{"compound": "ordered TaAs0.5P0.5", "space_group": "Imm2, no. 44", "method": "GGA-PBE", "V/N [A^3/atom]": 16.8}
{"compound": "ordered In0.5Ga0.5S0.5Se0.5", "space_group": "Cm, no. 8", "system": "two-dimensional (2D) nanosheet, 1-layer slab", "method": "PET-OMAD-S+D3(BJ) (machine-learned potential)", "E_f [eV/atom]": -0.46}
{"compound": "W2MoTa3N6", "space_group": "P3, no. 143", "method": "GGA-PBEsol", "E_f [eV/atom]": -0.86}
{"compound": "ZnCdSb3I", "space_group": "Cc, no. 9", "method": "LDA", "V/N [A^3/atom]": 29.5}
{"compound": "calcium difluoride (CaF2)", "space_group": "I4/mmm, no. 139", "system": "neutral vacancy on the fluorine sublattice (VF), +1.5% biaxial (001) strain, 24-atom supercell, Ca-rich conditions", "method": "GGA-PBEsol", "energy of formation [eV]": 0.67}
{"compound": "ordered W0.5Mo0.5STe", "space_group": "Cm, no. 8", "system": "two-dimensional (2D) nanosheet, 2-layer stack", "method": "r2SCAN+D3(BJ)", "E_vac − E_CBM [eV]": 3.89}
{"compound": "CdSiMoO6", "space_group": "P312, no. 149", "method": "HSE06@PBE", "calculated largest gap near EF [eV]": 3.639, "calculated highest occupied to lowest unoccupied eigenvalue gap [eV]": 3.639}
{"compound": "ordered Mg0.5Zn0.5Br0.75Cl1.25", "space_group": "P1, no. 1", "method": "PBE+D3(BJ)", "calculated band gap [eV]": 3.68}
{"compound": "I-copper tungsten sulfide", "system": "two-dimensional (2D) nanosheet, 4-layer stack", "method": "r2SCAN+rVV10", "VBM depth below vacuum [eV]": 5.89}
{"compound": "Mo3TaTi2 (010) surface", "space_group": "Cmmm, no. 65", "system": "6.9 Å thick film", "method": "PET-OMAD-S (machine-learned potential)", "surface energy γ [J m⁻²]": 2.42}
{"compound": "CoSO", "space_group": "P3m1, no. 156", "system": "two-dimensional (2D) nanosheet, 1-layer slab", "method": "GGA-PBEsol", "D(E) averaged from about 0.2 eV below to about 0.2 eV above EF [states/eV per atom]": 0.958}
{"compound": "ordered In0.4Ga0.6As0.2Sb0.8", "space_group": "Cm, no. 8", "method": "PET-OMat-S (machine-learned potential)", "B0 [GPa]": 43}
{"compound": "InAgGe2O6 (11-20) surface", "space_group": "R-3, no. 148", "system": "7.8 Å thick film", "method": "HSE06@PBE", "E_vac − E_CBM [eV]": 5.16}
{"compound": "titanium (Ti)", "space_group": "P6/mmm, no. 191", "method": "GGA-PBE", "V/N [A^3/atom]": 17.1, "experiment": "Ti (P63/mmc): volume = 17.66 Å³/atom (diffraction)"}
{"compound": "Ga2CO", "space_group": "R3m, no. 160", "method": "MACE-MPA-0 (machine-learned potential)", "E_f [eV/atom]": -0.53}
{"compound": "CaSb2", "space_group": "P21/m", "system": "(010) surface, 4.3 Å film", "method": "GGA-PBE", "work function Φ [eV]": 4.09}